Calculated properties

YCaS2 in No. 123 | DFT-LDA | volume per atom 20.4 Å3/atom
GaYF6 in No. 225, +2% equibiaxial strain in (001), other strain components zero | DD-r2SCANH | theoretical energy band gap 12.83 eV
ScAgGa in P-6m2, -0.75% uniaxial strain along [1-100] | r2SCAN meta-GGA (remark: without LO-TO splitting) | highest phonon wavenumber at q = 0 (without LO–TO splitting) 216 1/cm
Sn2HgMgAs4 in No. 82 | GGA-PBEsol | modulus of rigidity (Hill average) 21.97 GPa | Hill Young's modulus EH 57.89 GPa | ω_max(Γ) of the simulation cell 283.8 1/cm | energy relative to the composition-weighted average of HgSnAs2 and MgSnAs2 in their I-42d forms 2.383 meV atom⁻¹ | νH 0.317 | polycrystalline P-wave velocity 3.799 km s⁻¹
Mn2CrSi in No. 225 | GGA-PBEsol | volume per atom 10.6 Å3/atom
BeZn3SSe3 in P3m1 | PET-MAD-S 1.6 (machine-learned potential) | volume per atom 20.6 Å3/atom
MgB2S4 in No. 87 | GGA-PBEsol | ΔHf -0.67 eV atom⁻¹
CuSbSn in No. 129 | DFT-LDA (remark: doubtful) | near-Fermi-level density of states (DOS, window half-width ≈ 0.2 eV) 0.298 states/eV per atom
2H-zinc selenide, P = 3 GPa | GGA-PBEsol (remark: without LO-TO splitting) | highest phonon wavenumber at q = 0 (without LO–TO splitting) 230 1/cm; vs experimental value: ZnSe (zinc blende, F-43m) at ambient pressure: highest zone-centre phonon 205 cm⁻¹ (powder, 300 K, Raman scattering)
Al4NiRhRu2 in No. 25, -2% strain applied along the [100] axis | HISS | volume per atom 12.5 Å3/atom
TeO2 (tellurium dioxide) in No. 43, applied [100]–[010] shear of +1.5% | HSE06+BSE | binding energy E_bind of the lowest momentum-direct exciton 0.622 eV | E_opt (first bright exciton) 4.561 eV | refractive index at 589 nm including excitonic effects 2.298; vs experimental value: unstrained TeO2 (amorphous): refractive index 2.239 (at 486.1 nm, ellipsometry)
AlYAg in No. 194, at the lattice parameters of MgYAl | DFT-LDA | near-Fermi-level density of states (DOS, window half-width ≈ 0.2 eV) 0.659 states/eV per atom
BC8 silicon | MS-B86bl | volume per atom 18.3 Å3/atom; vs experimental value: volume 18.26 Å³/atom (diffraction)
HgCdMgSe3 in No. 8 | GGA-PBEsol (remark: doubtful) | low-frequency dielectric constant 13.2
Sr2KO6I in No. 148 | HSE06 hybrid DFT | theoretical minimum direct band gap 5.056 eV
Co2MoNb in No. 65 | GGA-PBEsol | lowest zone-centre optic mode frequency (negative when imaginary) 64.35 1/cm | dimensionless electron–phonon coupling λel-ph 0.641 | electron MFP at 300 K 4.809 nm
GaBNAs in No. 187 | rev-vdW-DF2 | elastic stiffness constant C33 23.67 GPa | elastic stiffness constant C44 5.90 GPa | νH 0.252
TiNb3C3 in R3m | MACE-MPA-0 (machine-learned potential) (remark: doubtful: the cell is unstable against strain in DFT) | modulus of rigidity (Hill average) 48.87 GPa | Hill Young's modulus EH 135.8 GPa | elastic stiffness constant C11 432.2 GPa | elastic stiffness constant C12 159.3 GPa | elastic stiffness constant C13 109.5 GPa | elastic stiffness constant C33 276.0 GPa
FeCa2N2 in No. 12 | vdW-DF (remark: not the ground state) | theoretical energy band gap 0.00 eV
TiTaN2 in No. 189 | PBEsol+DMFT | maximum long-time d-shell magnetic moment in the paramagnetic phase 0.164 μB | highest instantaneous on-site magnetic moment of the d electrons 1.435 μB | mass enhancement m*/m 1.105
tetragonal hafnia | r2SCAN meta-GGA | lattice parameter a 3.577 Å | unit-cell edge length c 5.202 Å | theoretical density 10.50 g/cm^3 | mean nearest-neighbour distance 2.059 Å | minimum first-shell distance around Hf 2.059 Å | maximum distance from Hf to its first-shell neighbors 2.059 Å; vs experimental value: HfO2 (phase not stated): density 10.108 g/cm³ (X-ray diffraction)
YLiSSe in No. 160 | HSE06 hybrid DFT | theoretical minimum direct band gap 3.781 eV
F (fluorine) in No. 166, P = 4 GPa | rVV10 (remark: without LO-TO splitting) | highest phonon wavenumber at q = 0 (without LO–TO splitting) 891 1/cm
NbInPb in Cmcm | GGA-PBEsol | θD^el 262.3 K
AlBAs2 in No. 115 | r2SCAN meta-GGA (remark: without LO-TO splitting) | highest phonon wavenumber at q = 0 (without LO–TO splitting) 612 1/cm
InGa2Al3Sb6 in P3m1, at 3 GPa | MACE-MPA-0 (machine-learned potential) (remark: without LO-TO splitting) | highest phonon wavenumber at q = 0 (without LO–TO splitting) 311 1/cm
SnHgSTe in No. 12 | SevenNet-l3i5 (machine-learned potential) | ΔHf -0.17 eV atom⁻¹
HgPbSSe in No. 156 | PET-OMAD-S (machine-learned potential) (remark: without LO-TO splitting) | highest phonon wavenumber at q = 0 (without LO–TO splitting) 282 1/cm
CuAlSe2 (copper aluminum diselenide) in No. 84, +0.75% (001) biaxial strain | r2SCANh | theoretical energy band gap 3.55 eV; vs experimental value: unstrained CuAlSe2 (chalcopyrite, I-42d): band gap 2.67 eV (298 K)
Pb5Si3 in No. 38 | HSE06 hybrid DFT | volume per atom 32.2 Å3/atom
Al3GaN2P2 in No. 6, [001] axis strained by +4.5%, remaining dimensions unchanged | revM06 | theoretical energy band gap 2.75 eV
Ti2CAs in P63/mmc | r2SCAN meta-GGA | intrinsic resistivity at 300 K 42.0 uOhm cm